Calculated properties

Calculations on zinc-blende CSi with PBE yield an average volume per atom of 10.6 Å³ per atom. Measurements on CSi (F-43m) find a volume of 10.35 Å³/atom (diffraction).
Calculations on Ba4Hf2O12PbZr (space group I4/mmm, No. 139) with r²SCAN yield a direction-averaged hole mass m_h (harmonic mean) of 1.836 m_0.
Calculations on a (001)-oriented wolframite-type NiO4W surface (7.4 Å thick film) with PBE+U yield a maximum spin magnetic moment on a single atom of 1.788 μB.
Calculations on a (100)-oriented D023 Al3Zr surface (space group I4/mmm, No. 139) (10.0 Å thick film) with SevenNet-0 (machine-learned potential) yield a specific surface energy of 1.52 J/m2.
Calculations on the (001) surface of rock-salt LuBi (space group Fm-3m) (15.6 Å film) with PBE yield an average nearest-neighbor distance of 3.067 Å, a slab thickness between the outermost nuclei of 12.81 Å and a smallest interatomic separation of 2.999 Å.
With PBEsol, we obtain for GePt4Si3 (space group Pm, No. 6) an electronic DOS in a window of about ±0.4 eV centered on the Fermi energy of 0.259 states/eV per atom.
With revPBE, we obtain for a sheet of In2SSe a calculated band-gap energy of 1.55 eV.
Calculations on a neutral Co vacancy in CoAl2 (space group P-3m1) (27-atom cell) with PBEsol yield an electronic DOS in a window of about ±0.4 eV centered on the Fermi energy of 0.652 states/eV per atom, a spin polarization around the Fermi energy of -15.54 %, a total spin magnetic moment of the cell of 3.558 μB and a maximum spin magnetic moment on a single atom of 0.507 μB.